Simulation summary

crystal & space group & case & functional & remark & result & observed \\
\hline
MgNa$_{2}$SnS$_{4}$ & #82 & on the lattice of MgNa2SnSe4 & DFT-LDA & - & directionally averaged hole effective mass (harmonic mean) 0.732 mₑ & - \\
Ba$_{4}$Zn$_{2}$Al & #166 & - & HSE & - & mean atomic volume 40 Å^3/atom & - \\
Ti$_{3}$Pt$_{3}$Si$_{2}$Ge & #174 & - & HSE & doubtful: it includes the strain energy of another functional's geometry & heat of formation -1.0 eV atom⁻¹ & - \\
CuAlTe$_{2}$ & #31 & - & PBE0 & doubtful: it includes the strain energy of another functional's geometry & total-energy difference E − E(ordered I-42d) 73.30 meV atom⁻¹ & - \\
KOsBr$_{6}$ & #166 & at 1 GPa & HSE & - & magnetization M 0.4 μ_B/atom & - \\
YRu$_{3}$B$_{2}$ & #191 & - & r2SCAN+SOC & - & mean atomic volume 13 Å^3/atom & volume = 13.13 Å³/atom (diffraction) \\
TiAl3-type VPt$_{3}$ & - & -2.4% biaxial strain in the (001) plane & r²SCAN & - & mean atomic volume 14 Å^3/atom & unstrained VPt3 (I4/mmm): volume = 14.36 Å³/atom (diffraction) \\
Ge$_{3}$H$_{10}$Cl$_{2}$N$_{2}$O$_{4}$ & #2 & - & rVV10 & doubtful & directionally averaged hole effective mass (harmonic mean) 5.187 mₑ & - \\
NiVSb2 & P63/mmc & - & optB86b-vdW & - & N(E) within ~0.2 eV of E$_{F}$ 0.710 states/eV per atom & - \\
Mo$_{2}$IrPt$_{5}$ & #38 & +2% biaxial strain in the (001) plane & r²SCAN & - & d$_{max}$ from Mo to its first coordination shell 2.826 Å; strain perpendicular to the (001) plane -1.659 % & - \\
Mg$_{2}$SnHg$_{2}$Te$_{5}$ & #160 & - & GGA-PBEsol & - & heat of formation -0.4 eV atom⁻¹ & - \\
SnGe11Si2 & R3m & at 6 GPa & GW (G0W0@HSE06) & doubtful & calculated direct gap E$_{g}$,dir 0.831 eV & - \\